DFT results

PBEsol run on Al2TaNbO8 (Cm) finished: speed of sound (shear waves, polycrystal) = 3.861 km/s, Debye temperature from elastic wave velocities = 565.6 K
PET-OMat-S (machine-learned potential) run on Li2GaAlGe2 (Ima2) finished: speed of sound (shear waves, polycrystal) = 3.507 km/s, Debye temperature from elastic wave velocities = 437.4 K
PBE run on 4H-Ag (P63/mmc), started as P63/mmc finished: speed of sound (shear waves, polycrystal) = 1.667 km/s, Debye temperature from elastic wave velocities = 213.9 K; vs experiment: Ag (Fm-3m): transverse speed of sound 1.61 km/s (polycrystal, 295 K); Ag (phase not stated): Debye temperature 225 K (low temperature limit)
PBE run on In2YAlN4 (Cm) finished: speed of sound (shear waves, polycrystal) = 3.026 km/s, Debye temperature from elastic wave velocities = 408.1 K
PET-MAD-S 1.6 (machine-learned potential) run on ordered Sn0.5Ge0.5 (F-43m) finished: speed of sound (shear waves, polycrystal) = 1.938 km/s, Debye temperature from elastic wave velocities = 210.0 K
r2SCAN run on ordered Si0.5Ge0.5 (I212121) finished: speed of sound (shear waves, polycrystal) = 4.010 km/s, Debye temperature from elastic wave velocities = 475.3 K
LDA run on ZrSi (Cmmm), on the lattice of TiSi finished: speed of sound (shear waves, polycrystal) = 3.930 km/s, Debye temperature from elastic wave velocities = 547.0 K
PBEsol run on Li3Ag5O4 (C2/m) finished: speed of sound (shear waves, polycrystal) = 1.382 km/s, Debye temperature from elastic wave velocities = 191.9 K
rVV10 run on B1 CdTe finished: speed of sound (shear waves, polycrystal) = 1.664 km/s, Debye temperature from elastic wave velocities = 180.2 K; vs experiment: CdTe (F-43m): Debye temperature 160 K (calorimetric, limit T to 0 K); CdTe (zincblende, F-43m): transverse speed of sound 1.7 km/s (300 K)
PBE run on B2 NiAl finished: speed of sound (shear waves, polycrystal) = 3.503 km/s, Debye temperature from elastic wave velocities = 507.5 K, C11 = 202.7 GPa, C12 = 137.1 GPa, C13 = 135.5 GPa, C33 = 207.3 GPa; vs experiment: C11 204.6 GPa (single crystal), C12 143 GPa (B2, single crystal, 298 K)
SevenNet-0 (machine-learned potential) run on ordered Ta0.5Nb0.5C (Fd-3m) finished: speed of sound (shear waves, polycrystal) = 3.500 km/s, Debye temperature from elastic wave velocities = 518.7 K
SevenNet-0 (machine-learned potential) run on YScSi2O7 (C2/c), C2 order with 33% unlike pairs finished: speed of sound (shear waves, polycrystal) = 4.011 km/s, Debye temperature from elastic wave velocities = 574.1 K
PBE run on GaAl3P2Sb2 (P-4m2) finished: speed of sound (shear waves, polycrystal) = 3.092 km/s, Debye temperature from elastic wave velocities = 349.4 K
PET-OMat-S (machine-learned potential) run on ordered Hf0.5Zr0.5N (Fdd2) finished: speed of sound (shear waves, polycrystal) = 3.698 km/s, Debye temperature from elastic wave velocities = 534.9 K
PET-OMat-S (machine-learned potential) run on Ca3Ag3AsP2 (P3) finished: speed of sound (shear waves, polycrystal) = 2.728 km/s, Debye temperature from elastic wave velocities = 328.1 K
r2SCAN run on δ′-NbN, started as NiAs type finished: speed of sound (shear waves, polycrystal) = 4.701 km/s, Debye temperature from elastic wave velocities = 703.3 K; vs experiment: NbN (hexagonal epsilon-NbN, P63/mmc): transverse speed of sound 4.91 km/s (ceramic, 300 K, ultrasonic interferometry); NbN (phase not stated): Debye temperature 309 K
LDA run on Si-XII finished: speed of sound (shear waves, polycrystal) = 5.020 km/s, Debye temperature from elastic wave velocities = 636.3 K; vs experiment: Si (Fd-3m): transverse speed of sound 5.5 km/s; Si (diamond, Fd-3m): Debye temperature 650 K (0 K)
PBE run on tetragonal LaOF (P4/nmm) finished: speed of sound (shear waves, polycrystal) = 2.820 km/s, Debye temperature from elastic wave velocities = 369.8 K
GFN1-xTB (tight binding) run on ordered Ge0.2Si0.8C (R3m) finished: speed of sound (shear waves, polycrystal) = 6.053 km/s, Debye temperature from elastic wave velocities = 884.8 K
PBEsol run on ordered AlAs0.5Sb0.5 (P-4m2) finished: speed of sound (shear waves, polycrystal) = 2.886 km/s, Debye temperature from elastic wave velocities = 323.2 K
PBEsol run on Al4PAs2Sb (R3m) finished: speed of sound (shear waves, polycrystal) = 3.214 km/s, Debye temperature from elastic wave velocities = 370.5 K
r2SCAN run on TaAl (Cmmm) finished: speed of sound (shear waves, polycrystal) = 2.461 km/s, Debye temperature from elastic wave velocities = 322.4 K
PBE run on anatase HfO2 finished: speed of sound (shear waves, polycrystal) = 2.420 km/s, Debye temperature from elastic wave velocities = 334.8 K; vs experiment: HfO2 (P21/c): Debye temperature 484 K (polycrystal, from elastic constants, from sonic-resonance elastic moduli)
PBEsol run on ScMn2AlC (P4/mmm), spins ferromagnetic finished: speed of sound (shear waves, polycrystal) = 4.139 km/s, Debye temperature from elastic wave velocities = 589.0 K
PBEsol run on BaPd2P2 (I4/mmm), started as I4/mmm finished: speed of sound (shear waves, polycrystal) = 2.632 km/s, Debye temperature from elastic wave velocities = 331.9 K
PET-OMAD-S (machine-learned potential) run on ScInAlN3 (C2/c) finished: speed of sound (shear waves, polycrystal) = 4.540 km/s, Debye temperature from elastic wave velocities = 679.3 K
PBEsol run on ScIn4GaN6 (C2/m) finished: speed of sound (shear waves, polycrystal) = 3.608 km/s, Debye temperature from elastic wave velocities = 524.4 K
r2SCAN run on SrZrO3 (P4/mbm) finished: speed of sound (shear waves, polycrystal) = 4.274 km/s, Debye temperature from elastic wave velocities = 585.6 K
PBE+D3 run on GaBAsSb (R3m) finished: speed of sound (shear waves, polycrystal) = 3.225 km/s, Debye temperature from elastic wave velocities = 384.7 K
SevenNet-l3i5 (machine-learned potential) run on PdNi (Fd-3m) finished: speed of sound (shear waves, polycrystal) = 2.448 km/s, Debye temperature from elastic wave velocities = 343.8 K
PBEsol run on Ti2SnSiO8 (Pmmm) finished: speed of sound (shear waves, polycrystal) = 4.722 km/s, Debye temperature from elastic wave velocities = 721.3 K
EDIP (force field) run on 3C-SiC (F-43m) finished: speed of sound (shear waves, polycrystal) = 6.885 km/s, Debye temperature from elastic wave velocities = 1040 K; vs experiment: Debye temperature 1200 K (3C, 300 K); SiC (phase not stated): transverse speed of sound 7485 m/s (ceramic)